| crystal | symmetry | system | measured | theory | remark | result |
|---|---|---|---|---|---|---|
| Ni1 Pt1 Si2 | Pmc21, No. 26 | - | - | PBEsol | - | ΔH_f -0.6 eV per atom |
| C1 Ge4 Si3 Sn2 | R3m, No. 160 | +3% (0001) biaxial strain | - | GFN1-xTB (tight binding) | - | volume per atom 23 Å3/atom |
| BScN2 | P-4m2 | - | - | SCAN | - | hole conductivity effective mass (directional harmonic mean) 1.307 m_0 |
| N7 Nb2 Ti5 | C2/m, No. 12 | +0.75% (010) biaxial strain | - | PET-OMat-S (machine-learned potential) | - | E_strained − E_unstrained 1.782 meV atom⁻¹; direction-averaged in-plane stress σ_ip (positive for tension) 3.716 GPa |
| Al2 As1 P1 | Pmn21, No. 31 | - | - | r2SCAN | - | incompressibility 84 GPa |
| Ge2Sb2S5 | Cm | - | - | r2SCAN | - | ΔH_f -0.2 eV per atom |
| GaN | P63/mmc | - | GaN (P63mc): volume = 11.52 Å³/atom (diffraction) | PBE | - | volume per atom 10 Å3/atom |
| Al1 N3 Y2 | P-3m1, No. 164 | pressure: 8 GPa | - | PBE | - | hole conductivity effective mass (directional harmonic mean) 0.419 m_0 |
| 2H-tungsten diselenide | - | +2.4% biaxial (0001) strain at constant perpendicular cell length | - | PET-OMAD-S+D3(BJ) (machine-learned potential) | - | E_strained − E_unstrained 17.47 meV atom⁻¹; direction-averaged in-plane stress σ_ip (positive for tension) 5.868 GPa |
| Ir1 O4 Ta1 | Cmmm, No. 65 | - | - | r2SCAN | - | density of electronic states g(E) within roughly 0.2 eV on either side of the Fermi level 0.153 states/eV per atom; shear modulus (VRH average) 59.61 GPa; aggregate Young's modulus Y (VRH) 166.7 GPa; ν_VRH 0.398; longitudinal sound speed in the polycrystalline material 5.731 km/s; aggregate shear-wave velocity V_S 2.358 km/s |
| ZrTiO4 | I-4m2 | -2% biaxial strain in the (001) plane | unstrained ZrTiO4 (orthorhombic, Pbcn): density = 5.15 g/cm³ (theoretical density from unit cell) | PBEsol | - | lattice constant a 3.808 Å; unit cell dimension c 10.43 Å; theoretical density 4.460 g/cm^3; mean distance to the closest neighbouring atom 1.969 Å; minimum first-shell distance around Ti 1.948 Å; maximum distance from Ti to its first-shell neighbors 1.984 Å |
| LaScO3 (lanthanum scandate) | I4/mcm, No. 140 | pressure: 7.5 GPa | LaScO3 (Pnma) at ambient pressure: volume = 13.31 Å³/atom (diffraction) | SevenNet-0+D3(BJ) (machine-learned potential) | - | volume per atom 13 Å3/atom |
| B6P (boron subphosphide) | R-3m, No. 166 | - | band gap = 3.35 eV | HSE06@PBE | - | calculated bandgap 3.2 eV |
| Cr1 N2 Nb2 W1 | P4mm, No. 99 | - | - | PET-OMat-S (machine-learned potential) | - | volume per atom 12 Å3/atom |
| Cs1 F6 Rb1 Zr1 | P-3m1, No. 164 | uniaxial strain ∥ [1-100]: -0.75% | - | r2SCAN | - | E_strained − E_unstrained 0.162 meV atom⁻¹; longitudinal stress in uniaxial tension (+) or compression (−) -0.246 GPa |
| Ga2 S1 Se1 | - | two-dimensional (2D) nanosheet | - | PBEsol | doubtful | electron affinity (EA) 3.7 eV |